{"compound": "MnAs2O6", "space_group": "P-31m, trigonal", "method": "r2SCAN+U", "minimum swap energy ΔE_swap over pairs of unlike atoms [eV]": 2.36}
{"compound": "Cs12Hg11SnSb12Se36", "space_group": "Cm", "method": "HSEsol", "net magnetic moment μ [μB/atom]": 0.0}
{"compound": "MnCa2Si2O7", "space_group": "P-421m, tetragonal", "system": "(110) surface plane", "method": "r2SCAN", "surface energy σ [J m-2]": 1.1}
{"compound": "OsY2C2", "space_group": "Pnma, orthorhombic", "method": "r2SCAN", "bulk modulus [GPa]": 139}
{"compound": "Ga16Te8Se31S", "space_group": "Cm", "system": "(001) surface", "method": "r2SCAN", "remark": "may be polar", "surface energy σ [J m-2]": 0.5}
{"compound": "Ta3C", "space_group": "Cmmm, orthorhombic", "method": "r2SCAN", "formation enthalpy [eV atom⁻¹]": -0.4}
{"compound": "Sr3PrMg8(PO4)8", "space_group": "P3", "method": "PBE0", "mean atomic volume [Å^3/atom]": 14}
{"compound": "CrRbF6", "space_group": "R-3, rhombohedral", "method": "r2SCAN+U", "remark": "the magnetic order is undecided", "largest site-resolved magnetic moment [μB]": 0.87, "μ_0M_s [T]": 0.10, "min(E_non-FM) − EFM [meV per magnetic atom]": 0.0}
{"compound": "AlW3O8", "space_group": "P-1", "method": "r2SCAN+U", "computed lowest direct bandgap [eV]": 1.24, "computed E_gap with SO coupling [eV]": 1.18}
{"compound": "Al2Sc6O", "space_group": "P-3m1, trigonal", "method": "r2SCAN", "mean atomic volume [Å^3/atom]": 19}
{"compound": "Sb7AsF40", "space_group": "P-1, triclinic", "system": "(-111) surface plane", "method": "r2SCAN+rVV10", "ionization potential [eV]": 10.8}
{"compound": "Co4FeTh", "space_group": "P-6m2, hexagonal", "system": "(10-10) surface plane", "method": "r2SCAN", "remark": "on the ThCo side of (10−10), N next to Th, H to Co and Th", "kinetic barrier to dissociation of surface-bound NH3 with the r2SCAN meta-GGA [eV]": 0.60, "r2SCAN transition-state energy for NH3 dissociation [eV]": -0.265}
{"compound": "ReTa3Lu12O28", "space_group": "C2, monoclinic", "method": "r2SCAN", "remark": "the magnetic order is undecided", "largest site-resolved magnetic moment [μB]": 0.84, "μ_0M_s [T]": 0.04, "min(E_non-FM) − EFM [meV per magnetic atom]": -1}
{"compound": "V2SrBa2O8", "space_group": "R-3m, rhombohedral", "method": "r2SCAN", "mass density [g/cc]": 4.91, "cohesive energy [eV atom⁻¹]": 6.04}
{"compound": "CuIrGd", "space_group": "Imma, orthorhombic", "method": "r2SCAN+rVV10", "mass density [g/cc]": 13.48, "energy relative to competing phases [meV/atom]": -18, "cohesive energy [eV atom⁻¹]": 5.90, "total density of states (TDOS) at EF [per eV per atom]": 0.47}
{"compound": "indium manganite (MnInO3)", "space_group": "P63cm, hexagonal", "method": "r2SCAN+U", "remark": "the magnetic order is undecided", "largest site-resolved magnetic moment [μB]": 3.27, "μ_0M_s [T]": 0.27, "min(E_non-FM) − EFM [meV per magnetic atom]": -39, "measured": "ordered moment 3.25 μB (hexagonal manganite, for Mn, 1.5 K, neutron powder diffraction)"}
{"compound": "V2LiO4 spinel", "method": "r2SCAN", "largest site-resolved magnetic moment [μB]": 1.17, "μ_0M_s [T]": 0.51, "spin polarization ratio at the Fermi energy (absolute value) [%]": 99, "min(E_non-FM) − EFM [meV per magnetic atom]": 8}
{"compound": "AlTh2", "space_group": "I4/mcm, tetragonal", "system": "(310) surface plane", "method": "r2SCAN+rVV10", "E_vac − EF [eV]": 3.4}
{"compound": "ScCuTe2", "space_group": "C2/m, monoclinic", "method": "HSE06", "computed band gap Eg [eV]": 0.7}
{"compound": "CdHg2Te3", "space_group": "Cc, monoclinic", "method": "r2SCANh", "formation enthalpy [eV atom⁻¹]": -0.4}
{"compound": "NaMg2Si3O9H", "space_group": "P-1, triclinic", "method": "r2SCAN", "mean atomic volume [Å^3/atom]": 10}
{"compound": "Cu3DyS3", "space_group": "R-3, rhombohedral", "method": "HSE06", "remark": "4f levels left out", "computed band gap Eg [eV]": 2.2, "measured": "Cu3DyS3 (trigonal, P-3): band gap 1.6 eV (conductivity)"}
{"compound": "eta-carbide Co2W4C", "method": "r2SCAN", "formation enthalpy [eV atom⁻¹]": 0.0}
{"compound": "Mn2TiSe4", "space_group": "Cm", "method": "r2SCAN", "bulk modulus [GPa]": 52}
{"compound": "MgNa2SiO4", "space_group": "Pc, monoclinic", "method": "HSE06", "computed lowest direct bandgap [eV]": 5.75}
{"compound": "ferberite (FeWO4)", "space_group": "P2/c", "method": "r2SCAN+rVV10", "mean atomic volume [Å^3/atom]": 11, "measured": "volume 11.31 Å³/atom (diffraction)"}
{"compound": "Zn5Sr2Si3", "space_group": "P4mm, tetragonal", "method": "r2SCAN", "mass density [g/cc]": 5.10, "energy relative to competing phases [meV/atom]": 4, "cohesive energy [eV atom⁻¹]": 2.85, "total density of states (TDOS) at EF [per eV per atom]": 0.25}
{"compound": "Ba3TiS5", "space_group": "I4/mcm", "method": "HSE06", "computed lowest direct bandgap [eV]": 2.26, "computed E_gap with SO coupling [eV]": 2.26}
{"compound": "Ga2Cu2SeS3", "space_group": "C2, monoclinic", "method": "r2SCAN", "mean atomic volume [Å^3/atom]": 19}
{"compound": "ZnMg2S3", "space_group": "Cc, monoclinic", "system": "point defect Li_Mg", "method": "the study of a defect (r2SCAN, against HSE06's band edges, with one trapped carrier's self-interaction removed)", "dopant defect formation energy with EF at the centre of the gap [eV]": 0.06}
{"compound": "IrSn7Pb8Te16", "space_group": "Cm, monoclinic", "system": "(010) surface plane", "method": "r2SCAN+rVV10", "E_vac − EF [eV]": 4.2}
{"compound": "Ca4Zr3O10", "space_group": "Pbca", "system": "(001) surface", "method": "r2SCAN", "surface energy σ [J m-2]": 1.0}